NNa$_3$O$_3$Se (space group R3c, No. 161), at the lattice parameters of Ag$_3$NO$_3$Se by M06-2X -> computed energy band gap 6.37 eV
Fe2PtNiN (space group P4/mmm, tetragonal), external pressure of 10 GPa by PBEsol -> average volume per atom 10.5 Å^3/atom
intermetallic SrLaGa$_8$ (space group C2/m, No. 12) by r2SCAN -> computed energy band gap 0.00 eV
HgAlNO (space group Pmma) by LDA -> electron effective mass m* 0.57 mₑ
Si5Ge4Sn (space group Imm2), +1.2% uniaxial strain along [001] by r2SCAN -> strain energy E$_s$ 1.068 meV atom⁻¹, tension-positive uniaxial stress 1.347 GPa
Mg4S2I3Br (space group Cm), on the lattice of Mg4Se2I3Br by HISS -> computed E$_g$ (direct) 3.960 eV, directional harmonic mean hole mass ⟨1/m$_h$*⟩⁻¹ 0.575 mₑ
AsGa$_5$S$_3$Sb$_2$ (space group Pmm2, No. 25) by r2SCAN -> directional harmonic mean hole mass ⟨1/m$_h$*⟩⁻¹ 0.210 mₑ
B$_4$N$_5$Sc (space group I$\bar{4}$, No. 82) by SevenNet-l3i5 (machine-learned potential) -> formation energy from the elements -1.03 eV/atom
intermetallic Pd$_5$Ag$_4$ (space group C2/m, No. 12) by r2SCAN -> density 11.15 g/cm³, average nearest-neighbor distance 2.804 angstrom, cell length a 8.892 angstrom, cell parameter along the b axis 4.009 angstrom, c-axis length 8.459 angstrom, ∠(a, c) of the conventional cell 107.9 °
intermetallic LaY$_4$ (space group Cmmm, No. 65) by HSE06 -> minimum optical phonon frequency ω$_{min}$ at the Γ point (imaginary modes negative) 20.26 cm⁻¹
Bi$_2$Ge$_2$S$_5$ (space group P$\bar{3}$m1, No. 164), biaxial ε$_∥$ = +1.2%, (0001) plane by GLLB-SC -> computed energy band gap 0.98 eV
barium copper oxide BaCu$_2$O$_2$ (space group I4$_1$/amd, No. 141), uniaxially strained by +2% along [100], zero transverse strain by optB88-vdW -> electron effective mass m* 0.32 mₑ
lead strontium telluride Pb$_4$SrTe$_5$ (space group R$\bar{3}$m, No. 166), biaxial ε$_∥$ = +1.6%, (0001) plane by PBEsol -> computed energy band gap 0.88 eV
AgNaSiTe$_4$Zn (space group I$\bar{4}$, No. 82) by PET-MAD-S 1.6 (machine-learned potential) (remark: without LO-TO splitting) -> highest optical phonon frequency at Γ 349 cm⁻¹
Ba$_4$ISbTe$_2$ (space group F222, No. 22) by HSE06 -> computed energy band gap 0.89 eV
SSeTa, 2D sheet, uniaxial strain ε$_{xx}$ = +3%, x ∥ shortest lattice vector by r2SCAN -> minimum optical phonon frequency ω$_{min}$ at the Γ point (imaginary modes negative) 157.2 cm⁻¹
bismuth fluoride BiF$_3$ (space group P6$_3$/mmc, No. 194) by HSE06 -> cell length a 4.086 angstrom, c-axis length 7.166 angstrom, density 8.525 g/cm³, average nearest-neighbor distance 2.349 angstrom [expt.: BiF3 (phase not stated): density = 8.3 g/cm³]
intermetallic Ti$_5$Co$_6$Ni (space group Immm, No. 71), [010]–[100] shear strain: +0.75% by r2SCAN -> electronic density of states near the Fermi level (within about 0.4 eV) 0.739 states/eV per atom, strain energy E$_s$ 0.157 meV atom⁻¹, shear component of the stress tensor 0.550 GPa
FeNiAl2 (space group P4/mmm) by SevenNet-0 (machine-learned potential) -> formation energy from the elements -0.56 eV/atom [expt.: AlFe0.5Ni0.5 (alloy, Pm-3m): formation enthalpy = -89 kJ/mol, or -0.4612 eV/atom (high-temperature direct synthesis calorimetry)]
CaMgCd2Al2 (space group P-3m1), on the lattice of CaMgZn2Al2 by r2SCAN -> electronic density of states near the Fermi level (within about 0.2 eV) 0.305 states/eV per atom
Pd12In2AlGa (space group I4/mmm) by r2SCAN -> electronic density of states near the Fermi level (within about 0.4 eV) 0.711 states/eV per atom
Cl$_6$Li$_2$RbSb (space group R$\bar{3}$, No. 148) by PBEsol -> bulk modulus 15 GPa
sodium magnesium indium selenide NaMg$_2$InSe$_4$ (space group C2, No. 5) by PET-MAD-S 1.6+D3(BJ) (machine-learned potential) -> average volume per atom 27.7 Å^3/atom
MoRuCo2 (space group I4/mmm) by SevenNet-0 (machine-learned potential) (remark: doubtful: it relaxed to a cell whose proportions differ from the given one's by over 8%) -> G$_H$ 53.91 GPa, VRH-averaged elastic modulus E 151.9 GPa, elastic stiffness constant C$_{11}$ 312.6 GPa, elastic stiffness constant C$_{12}$ 241.8 GPa, elastic stiffness constant C$_{13}$ 264.8 GPa, elastic stiffness constant C$_{33}$ 333.7 GPa
Al3O (space group P6322) by PBEsol -> average volume per atom 13.5 Å^3/atom
Eu2Zn7Al (space group P-4m2) by HSE06 -> magnetic moment 1.45 μ_B/atom
intermetallic Ta$_3$Ga$_4$ (space group Immm, No. 71) by r2SCAN -> average volume per atom 16.1 Å^3/atom
GeLiNaO$_6$Te (space group R3, No. 146) by HSE06 -> average volume per atom 11.8 Å^3/atom
chromium iridium germanide CrIr$_2$Ge (space group Fm$\bar{3}$m, No. 225) by PBEsol+DMFT -> computed energy band gap 0.00 eV
CN$_2$Nb$_3$ (space group Immm, No. 71), [010]–[001] shear strain: +3% by PBEsol -> electronic density of states near the Fermi level (within about 0.2 eV) 0.423 states/eV per atom, strain energy E$_s$ 3.787 meV atom⁻¹, shear component of the stress tensor 3.609 GPa
thallium gallium aluminum oxide TlGaAl$_3$O$_8$ (space group Cm, No. 8) by PBEsol -> average volume per atom 10.6 Å^3/atom
Sb2Se2Te (space group R3m), +1.5% shear strain between [11-20] and [1-100] by r2SCAN+D3(BJ) -> strain energy E$_s$ 0.645 meV atom⁻¹, shear component of the stress tensor 0.478 GPa